Simulation summary

LDA gives hexagonal YAg$_{3}$Si$_{2}$ (P6/mmm) a density of states N(E) averaged over approximately E$_{F}$ ± 0.2 eV of 0.407 states/eV per atom.

PBE predicts that rhombohedral PtFe$_{3}$SiS$_{2}$ (R$\bar{3}$m) has a density of states N(E) averaged over approximately E$_{F}$ ± 0.2 eV of 0.816 states/eV per atom, a near-E$_{F}$ spin polarization of -34.07 % and a largest atomic spin magnetic moment of 1.774 μB.

Experiment gives Fe (Im-3m) a shear modulus of 82 GPa (α, 293 K), a Young's modulus of 205 GPa (polycrystal, mean of compiled measurements) and a C11 of 237 GPa (bcc, 250 K). revPBE predicts that bcc Fe (Im-3m) has a density of states N(E) averaged over approximately E$_{F}$ ± 0.2 eV of 0.975 states/eV per atom, an average v$_{F}$ of 3.844 10⁵ m/s, a near-E$_{F}$ spin polarization of 44.81 %, a Hill-averaged shear modulus G$_{H}$ of 75.76 GPa, a Hill Young's modulus E$_{H}$ of 198.8 GPa and a c$_{11}$ of 255.4 GPa.

LDA predicts that orthorhombic Fe$_{5}$Ni$_{3}$ (Cmmm) (remark: doubtful) has a density of states N(E) averaged over approximately E$_{F}$ ± 0.2 eV of 1.363 states/eV per atom, a near-E$_{F}$ spin polarization of 15.87 % and a largest atomic spin magnetic moment of 1.808 μB.

PBEsol predicts that monoclinic Co$_{5}$Ni (P2/m) (-1.5% biaxial strain in the (001) plane) has a density of states N(E) averaged over approximately E$_{F}$ ± 0.2 eV of 1.073 states/eV per atom, a near-E$_{F}$ spin polarization of -71.08 %, a largest atomic spin magnetic moment of 1.625 μB and a mean in-plane stress (negative in compression) of -8.492 GPa.

r²SCAN+rVV10 predicts that cubic Fe$_{5}$Co$_{3}$ (Im$\bar{3}$m) (+1.6% biaxial strain in the (001) plane) has a density of states N(E) averaged over approximately E$_{F}$ ± 0.2 eV of 0.261 states/eV per atom, a near-E$_{F}$ spin polarization of 0.88 % and a largest atomic spin magnetic moment of 2.866 μB.

PBEsol predicts that rhombohedral Ti$_{4}$CN$_{3}$ (R$\bar{3}$m) (-1.5% biaxial strain in the (0001) plane) has a density of states N(E) averaged over approximately E$_{F}$ ± 0.2 eV of 0.340 states/eV per atom, a strain energy of 8.234 meV per atom and a mean in-plane stress (negative in compression) of -9.538 GPa.

PBE predicts that tetragonal AgBi (P4/mmm) has a density of states N(E) averaged over approximately E$_{F}$ ± 0.2 eV of 0.385 states/eV per atom and an average v$_{F}$ of 11.64 10⁵ m/s.

BLYP gives tetragonal ordered Rb$_{0.5}$Li$_{0.5}$Au (P4/mmm) (at 4 GPa) a density of states N(E) averaged over approximately E$_{F}$ ± 0.2 eV of 0.177 states/eV per atom.

PBEsol predicts that monoclinic ordered Hf$_{0.5}$Zr$_{0.5}$NbN$_{2}$ (P2/m) (-1.6% biaxial strain in the (001) plane) has a density of states N(E) averaged over approximately E$_{F}$ ± 0.2 eV of 0.345 states/eV per atom, a strain energy of 8.602 meV per atom and a mean in-plane stress (negative in compression) of -7.732 GPa.

WC predicts that orthorhombic Rh$_{2}$InGe$_{3}$ (Fmm2) has a density of states N(E) averaged over approximately E$_{F}$ ± 0.2 eV of 0.455 states/eV per atom.

SCAN predicts that D022 TaAl$_{3}$ has a density of states N(E) averaged over approximately E$_{F}$ ± 0.2 eV of 0.146 states/eV per atom.